hybrid DFT (HSE06) gives CuO3Rb3 (P-1) a theoretical bandgap of 2.67 eV.

DFT (r2SCAN) gives CF2Sm2 (P-3m1) (remark: 4f levels left out) a theoretical bandgap of 1.20 eV.

hybrid DFT (HSE06) gives As4HfNi2Pt2Zr2 (Pm) a theoretical bandgap of 0.00 eV.

DFT (r2SCAN) gives P2PuTh (R-3m) a theoretical bandgap of 0.00 eV.

GW (G0W0@r²SCAN) predicts that CdZn2Te3 (Cc) has a theoretical bandgap of 2.22 eV.

hybrid DFT (HSE06) predicts that C3Lu2N6 (R-3c) has a theoretical bandgap of 5.41 eV.

hybrid DFT (HSE06) gives CsInPo2 (I4/mcm) a theoretical bandgap of 1.47 eV.

DFT (r2SCAN) gives NpO4Rb (P21/c) a theoretical bandgap of 1.47 eV.

hybrid DFT (HSE06) predicts that C18H30O24Zn3 (C2) has a theoretical bandgap of 4.40 eV.

GW (G0W0@r²SCAN) gives WMoS4 (Cmm2) a theoretical bandgap of 1.51 eV. Measurements on WMoS4 (alloy, P63/mmc) find a band gap of 1.4 eV (photoluminescence at ambient conditions).

hybrid DFT (HSE06) gives AcFeO3 (Imma) a theoretical bandgap of 3.69 eV.

hybrid DFT (HSE06) gives MnNa2ScTe4 (P2/m) a theoretical bandgap of 0.00 eV.

DFT (r2SCAN) gives Ag2Ba8InPt (P2/m) a theoretical bandgap of 0.00 eV.

hybrid DFT (HSE06) predicts that In2Se3 (P-3m1) has a theoretical bandgap of 0.61 eV. In experiments on In2Se3 (alpha, 3R rhombohedral, R3m), the band gap is 1.42 eV (single crystal, UV-vis absorption).

hybrid DFT (HSE06) predicts that Cs2S4ZnZr (Fddd) has a theoretical bandgap of 4.07 eV.

r²SCAN+U predicts that MoO9Sr3Ta2 (P-3m1) has a theoretical bandgap of 0.00 eV.

hybrid DFT (HSE06) gives CuO3Y (Pbcm) a theoretical bandgap of 2.53 eV.

DFT (r2SCAN) predicts that AgAl3Mg (P-1) has a theoretical bandgap of 0.00 eV.

hybrid DFT (HSE06) predicts that NiS4Zr2 (Fd-3m) has a theoretical bandgap of 0.00 eV.

hybrid DFT (HSE06) gives Cl6KRuZn (P312) a theoretical bandgap of 2.04 eV.

DFT (r2SCAN) gives FeH6Pa (R-3m) a theoretical bandgap of 0.58 eV.

hybrid DFT (HSE06) predicts that C2Sc4SeTe (P-6m2) has a theoretical bandgap of 0.00 eV.

hybrid DFT (HSE06) predicts that Br4Rb2Yb (I4/mmm) has a theoretical bandgap of 2.66 eV.

hybrid DFT (HSE06) gives Ba6N2Te3 (R-3c) a theoretical bandgap of 2.41 eV.